[r2SCAN+rVV10] Sb2Te (space group P-3m1): magnetization M = 0.00 μB per atom
[r2SCAN] double perovskite Cs2NaBiF6: average volume per atom = 19.2 Å³ per atom; vs expt.: volume 19.40 Å³/atom (diffraction)
[optB88-vdW] AlSbTeS2 (space group Cmc21): average volume per atom = 28.0 Å³ per atom
[r2SCAN] Ca3MgNi8O16 (space group Pm), (1 0 -1) slab: E_surf = 1.37 J/m²
[HSE06] RhTa5O14 (space group P-1): calculated smallest direct band-gap energy E_g,dir = 3.35 eV
[r2SCAN] CdInPS (space group R3m): average volume per atom = 25.6 Å³ per atom
[r2SCAN+rVV10] BeXeF2 (space group C2221): calculated E_gap = 6.38 eV
[r2SCAN] PtI2 (space group Pmna): average volume per atom = 38.6 Å³ per atom
[r2SCAN] BaSm2PdO5 (space group P4/mbm): shear modulus μ = 65 GPa, Young's modulus E = 169 GPa
[r2SCAN] Co2NiGaSn2 (space group Cmmm): mass per unit volume = 8.24 g cm⁻³, ΔE vs. competing phases = 66 meV/atom, E_coh per atom = 3.99 eV per atom, electronic DOS g(E_F) = 0.31 per eV per atom
[r2SCAN] Ga3OCl5 (space group P-1): shear modulus μ = 5 GPa, Young's modulus E = 12 GPa
[r2SCAN] In4Se5 (space group P-3m1): shear modulus μ = 13 GPa, Young's modulus E = 34 GPa
[r2SCAN] V6GeSi (space group Pm-3) (remark: the magnetic order is undecided): magnetization M = 0.17 μB per atom
[Boltzmann transport at a constant relaxation time (r2SCAN's bands fitted to HSE06's, with spin-orbit coupling)] molybdenum ditelluride (space group P63/mmc), temperature: 600, bands: hse06, doping: 19: thermoelectric power from the band structure alone for 10¹⁹ electrons/cm³ at 600 K = -428 uV/K, conductivity mass of electrons (n = 10¹⁹ cm⁻³, T = 600 K) = 0.44 m_e, complexity factor at 600 K under 10¹⁹ cm⁻³ electron doping = 5.6, maximum n-type power factor at 600 K (τ = 10 fs) = 44.6 μW/(cm K²), peak thermoelectric power factor (PF) for electrons along the most favorable axis at 600 K with a constant relaxation time of 10 fs = 50.0 μW/(cm K²), peak σS² along the most favorable axis relative to σS² along the least favorable axis at equal n-type doping (600 K) = 1.2
[r2SCAN+rVV10] Bi2GeTe4 (space group R-3m): magnetization M = 0.00 μB per atom
[r2SCAN] ErGaO3 (space group P63cm), (21-30) slab: E_surf = 1.12 J/m²
[anisotropic Eliashberg theory in r2SCAN] A7 phosphorus: T_c (anisotropic Eliashberg, r2SCAN, any SOC correction included) = 1.3 K
[r2SCAN] AuZn2 (space group Pnma), wavelength: 633, thickness: 10: yellowness (b*) = -1, chroma in the L*a*b* color space = 7, integrated solar absorptance A_sol of an optically flat surface = 23 %, T_vis (daylight, 10 nm thick film) = 27 %, width of the hyperbolic energy window = 0.00 eV, reflectance difference between polarizations at 633 nm = 7 points
[r2SCAN, with independent particles] Hf3Cu4Si2 (space group P-62m): extinction coefficient k of the film at 193 nm = 2.15, optical constant n of the film at a wavelength of 193 nm = 1.89, thickness giving an optical density (OD) of 3 at a wavelength of 193 nm = 49 nm
[r2SCAN, from the optical spectrum] Ni2RhIr2 (space group C2/m): Drude plasma energy ħω_p = 4.13 eV
[r2SCAN] Ba2ZnP2 (space group Ibam): average volume per atom = 28.7 Å³ per atom
[r2SCAN] Na2LaTcO6 (space group P21): magnetization M = 0.00 μB per atom
[r2SCAN+U] Sc3MoO6 (space group R-3): maximum magnetic moment on an individual atom = 1.74 Bohr magnetons, saturation magnetisation μ_0M_s = 0.00 T, energy gain of the FM state over the most stable alternative spin configuration = -2 meV per magnetic atom
[r2SCAN] BeSiN2 (space group P41212): r2SCAN-BTE phonon thermal conductivity at 300 K, maximised over all directions = 146.16 W/(m·K)